DFT results

When H4MnSb3NS6 (R3) (on the lattice of H4MnAs3NS6) is calculated with DFT-HSE06, the maximum atom-resolved spin moment is 4.538 μB. We ran DFT-r2SCAN on Mg2MnN3 (P-1) (-1% uniaxial strain along [001]) and found that its maximum atom-resolved spin moment is 1.396 μB. We ran DFT (LDA) on RbNaMoF6 (#149) and found that its maximum atom-resolved spin moment is 1.509 μB. We ran DFT-r2SCAN on ilmenite-type nickel(II) titanate and found that its maximum atom-resolved spin moment is 1.625 μB. In experiments on it, the ordered moment is 2.25 μB (powder, for Ni, neutron diffraction). When ErPt2Zn3 (P6/mmm) is calculated with DFT-PBEsol, the maximum atom-resolved spin moment is 2.461 μB. We ran DFT-HSE06 on Rb2CoF4 (#139) (under uniaxial strain of -2% in the [110] direction) and found that its maximum atom-resolved spin moment is 2.786 μB. When Rb2FeF5 (#123) is calculated with DFT-PBEsol (remark: doubtful: the result may have an error that comes from the set-up or the analysis), the maximum atom-resolved spin moment is 3.826 μB. Experimentally, Rb2FeF5 (Pnma) has an ordered moment of 3.5 μB (for Fe, extrapolated to 0 K). When K2FeSe2O6 (#166) is calculated with DFT (LDA), the maximum atom-resolved spin moment is 3.530 μB.